Calculated properties

Task: estimate the DFT-PBEsol result for ordered Hf0.5Ti0.5Si2 (No. 12).
Answer: average volume per atom 14.8 A^3/atom

Q: What does r2SCAN+rVV10+SOC give for TlCu3O2 (P2) (at 20 GPa)?
A: The average volume per atom is 11.6 A^3/atom.

Q: What does BEEF-vdW give for Cu2O (No. 63)?
A: The average volume per atom is 14.5 A^3/atom.
Measurements on Cu2O (Pn-3m) find a volume of 12.96 Å³/atom (diffraction).

Q: What does DFT-PBEsol give for ScGaO2Se (No. 99)?
A: The average volume per atom is 14.9 A^3/atom.